DFT results

crystal, symmetry, case, functional, result, experiment
UAgGa, P63/mmc, -, r²SCAN, D(E) averaged from about 0.2 eV below to about 0.2 eV above E_F 0.691 states/eV per atom; spin polarization ratio near the Fermi energy 43.94 %; maximum local spin moment 2.933 μB, -
NiIr5Se8, "F-43m, cubic", using the Co5NiSe8 cell parameters, r²SCAN, theoretical energy gap 0.00 eV, -
Bi4S3, "R-3m, rhombohedral", -, r2SCAN+D3(BJ), volume 28.6 Å³ per atom, -
NiNb5, "P4/mmm, tetragonal", -, PET-OMat-S (machine-learned potential), bulk modulus 175 GPa, -
InPt9TiHf, "I4/mmm, tetragonal", 8 GPa, HSE06, theoretical energy gap 0.00 eV, -
Mo3NbTa2, "R-3m, rhombohedral", -, PET-MAD-S 1.6 (machine-learned potential), second-order elastic constant C44 57.56 GPa; ν_H 0.368; polycrystalline longitudinal sound velocity 4.572 km s⁻¹; isotropic aggregate V_S 2.091 km s⁻¹; Debye temperature (elastic) 272.1 K, -
Zr3O, "R-3c, rhombohedral", +1.5% uniaxial strain parallel to [11-20], LDA, theoretical energy gap 0.00 eV, -
TaNi3, Pmmn, -, PET-OMat-S (machine-learned potential), shear modulus (VRH average) 88.45 GPa; E_Hill 234.3 GPa; ν_H 0.325; polycrystalline longitudinal sound velocity 5.313 km s⁻¹; isotropic aggregate V_S 2.707 km s⁻¹; Debye temperature (elastic) 391.5 K, -
GeSi5, P3m1, on the lattice of SnSi5, r²SCAN, theoretical minimum vertical band gap 0.940 eV, -
CdGeSe, "P3m1, trigonal", -, rSCAN, D(E) averaged from about 0.2 eV below to about 0.2 eV above E_F 0.314 states/eV per atom; avg. Fermi velocity v_F 6.926 10⁵ m/s, -
Cu4AgPt3, "Pmm2, orthorhombic", -2% uniaxial strain parallel to [010], HSE06, volume 13.9 Å³ per atom, -
Au6GeSO8, I41/amd, on the lattice of Ag6GeSO8, r²SCAN, avg. NN distance r_NN 1.884 Å; mean distance between the Au site and its first-shell neighbors 2.399 Å, -
NaCl-type GaTe, -, "+1.5% [001] uniaxial strain, lateral dimensions fixed", HSE06, theoretical energy gap 0.00 eV, "unstrained GaTe (monoclinic layered, C2/m): band gap = 1.66 eV (photoluminescence)"
AlInSe2, "I-42d, tetragonal", -, GW (G0W0 from LDA), theoretical energy gap 2.06 eV, -
VNi2AgS4, "P-42m, tetragonal", (001)-plane biaxial strain: +1%, PBEsol, volume 19.9 Å³ per atom, -
Na5RbAs2, "Immm, orthorhombic", (010)-plane biaxial strain: -1%, PET-OMat-S (machine-learned potential), volume 32.2 Å³ per atom, -
Ta3W2Mo3, Immm, -, EAM (force field), volume 16.5 Å³ per atom, -
VPO5, "P4/nmm, tetragonal", initialized in the P4/n phase, BEEF-vdW, second-order elastic constant C33 28.31 GPa; second-order elastic constant C44 10.00 GPa; energy relative to the P4/nmm phase 0.00 meV per atom; ν_H 0.258; polycrystalline longitudinal sound velocity 5.622 km s⁻¹; isotropic aggregate V_S 3.212 km s⁻¹, -
ZnTi2Zr2, "Cmmm, orthorhombic", -, PET-OMat-S (machine-learned potential), minimum optical phonon frequency ω_min at the Γ point (imaginary modes negative) 77.49 cm⁻¹, -
Al2In3As5, "C2/m, monoclinic", using the In3Al2P5 cell parameters, PBEsol, D(E) averaged from about 0.2 eV below to about 0.2 eV above E_F 0.413 states/eV per atom, -
SrB2S4, "R-3, rhombohedral", (0001)-plane biaxial strain: +1%, DSH, theoretical minimum vertical band gap 4.858 eV, -
Au2Ni3Ti, "Cmmm, orthorhombic", -, PBEsol, Debye temperature (elastic) 350.4 K, -
NbCs2Br4I2, "I4/mmm, tetragonal", using the Rb2NbBr4I2 cell parameters, SOGGA, D(E) averaged from about 0.2 eV below to about 0.2 eV above E_F 0.949 states/eV per atom, -
UCdO4, Cmmm, +2.4% uniaxial strain along [001], PBEsol, volume 14.2 Å³ per atom, unstrained UCdO4 (Cmmm): volume = 14.09 Å³/atom (diffraction)